formula & symmetry & case & functional & remark & result & experiment \\
\hline
Hg8SeTe7 & P3m1 & - & r2SCAN0 & - & calculated Eg 0.51 eV & - \\
AlIn3P2AsSb & P1 & under uniaxial strain of +2% in the [010] direction & r2SCAN meta-GGA & - & strain energy 2.039 meV/atom; tension-positive uniaxial stress 1.234 GPa & - \\
PdPbS4 & C2/m & - & r2SCAN+rVV10 & - & calculated Eg 0.18 eV & - \\
rock-salt SrO & Fm-3m & +0.75% uniaxial strain along [001] & PBEsol+SOC & - & calculated lowest direct band-gap energy E_dir 3.256 eV & SrO (Fm-3m): smallest direct gap = 5.79 eV (at X, at an unstated temperature, by optical measurements, on a single crystal) \\
Al3BNP3 & Cm & - & GW (G₀W₀@HSE06) & - & calculated Eg 1.45 eV & - \\
BaCa & Pm-3m & - & SCAN & - & cell volume per atom 54.8 Å³/atom & - \\
Ca3La2 & R-3m & 6 GPa & PET-OMat-S (machine-learned potential) & - & wavenumber of the lowest-lying optical phonon at the Brillouin zone centre (negative if imaginary) 34.36 cm-1 & - \\
Bi4S4I3Cl & P3m1 & - & r2SCAN+D3(BJ) & - & highest Γ-point phonon frequency of the simulation cell 247.8 cm-1; alloy formation enthalpy from the P3m1 parent compounds BiSCl and BiSI 3.288 meV/atom & - \\
TiSn2SSe5 & P3m1 & - & HSE06 hybrid DFT & - & calculated Eg 0.65 eV & - \\
Si3Te4 & R-3m & - & rev-vdW-DF2+SOC & doubtful & density of states within about 0.2 eV of the Fermi energy 0.487 states/eV per atom & - \\
rhombohedral BaBiO3 & R-3 & [1-100], [0001] shear strain component = +3.38% & r2SCAN meta-GGA & doubtful: the cells may differ in a second way, such as a distortion that only some of them made, so their differences needn't come from the stated change & wavenumber of the lowest-lying optical phonon at the Brillouin zone centre (negative if imaginary) 41.10 cm-1 & - \\
CaNi2InZn2 & P-3m1 & - & MACE-MPA-0 (machine-learned potential) & - & elastic tensor component C44 27.81 GPa; Poisson's ratio νH in the Hill approximation 0.289; polycrystalline longitudinal elastic wave velocity vl 4.155 km s⁻¹; aggregate shear-wave velocity VS 2.262 km s⁻¹; elastic-constant Debye temperature TD 287.2 K & - \\